formula & space group & case & functional & remark & result & experiment \\
\hline
BaLu$_{2}$O$_{5}$Zn & Imm2, No. 44 & - & r2SCANh & - & volume 13.4 Å³/atom & - \\
Co$_{9}$O$_{10}$ & P2, No. 3 & - & r2SCAN+U & - & volume 12.4 Å³/atom & - \\
B$_{2}$Cu$_{2}$S$_{5}$Zn & C2, No. 5 & - & HSE06 hybrid DFT & - & theoretical E$_{g}$ 2.07 eV & - \\
BaPo$_{2}$PtRa$_{2}$ & P$\bar{3}$m1, No. 164 & compare: mixture & DFT-LDA & - & volume V calculated within the local density approximation (LDA) 39.95 Å³/atom; formation energy in the local density approximation -1.124 eV per atom & - \\
tetragonal O$_{3}$SrTi & - & - & r2SCANh & - & theoretical E$_{g}$^dir 3.16 eV; ρ 5.16 g cm⁻³; decomposition energy (negative if stable) -48 meV/atom & band gap = 3.26 eV (perovskite, single crystal, 3 K, optical absorption); O3SrTi (isometric, Pm-3m): density = 5.13 g/cm³ (single crystal) \\
PbPt2O6 & Pmn21 & no spin & r2SCAN meta-GGA & - & volume 13.0 Å³/atom & - \\
F$_{4}$KMn & C2/m, No. 12 & - & r2SCAN+U+rVV10 & the magnetic order is undecided & maximum local magnetic moment 3.23 μ_B; magnetization 0.53 T; energy by which FM order is favored over the best competing order 0.0 meV per magnetic atom & F4KMn (phase not stated): ordered moment = 2.83 μB (for Mn, 1.5 K, neutron powder diffraction) \\
Ni$_{2}$Sc$_{2}$Sn & P4/mbm, No. 127 & - & r2SCAN meta-GGA & - & rigidity modulus 44 GPa; modulus of elasticity 117 GPa & - \\
Ni$_{4}$VW & Pmmm, No. 47 & - & r2SCAN meta-GGA & - & magnetic moment per atom 0.00 μ_B/atom & - \\
Ba$_{2}$ISb & R$\bar{3}$m, No. 166 & - & r2SCAN+rVV10 & - & ρ 4.81 g cm⁻³; decomposition energy (negative if stable) -26 meV/atom; atomisation energy per atom 3.85 eV per atom & - \\
KN$_{3}$ & P4/mmm, No. 123 & - & DFT (PBEsol) & - & E$_{f}$ -0.19 eV per atom & KN3 (I4/mcm): formation enthalpy = -0.33 kcal/mol \\
As$_{2}$Se$_{2}$Te & C2, No. 5 & - & rev-vdW-DF2 & - & theoretical E$_{g}$ 0.33 eV & As2Se2Te (amorphous): optical gap = 1.01 eV (optical absorption edge) \\
Co2MnO4 & Fd-3m & - & r2SCAN meta-GGA & - & ρ 5.81 g cm⁻³; decomposition energy (negative if stable) 32 meV/atom; atomisation energy per atom 5.01 eV per atom & - \\
Ti3SbH2 & P42/mmc & - & DFT (PBE) & - & ρ 5.88 g cm⁻³; decomposition energy (negative if stable) 4 meV/atom; atomisation energy per atom 4.33 eV per atom; total density of states (TDOS) at E$_{F}$ 0.71 per eV per atom & - \\
SmInF$_6$ & Imma, orthorhombic & - & DFT (PBE) & - & E$_{f}$ -3.25 eV per atom & - \\
As$_{3}$RbSi$_{3}$ & Pmn2$_{1}$, No. 31 & - & r2SCAN meta-GGA & - & B$_{0}$ 28 GPa & - \\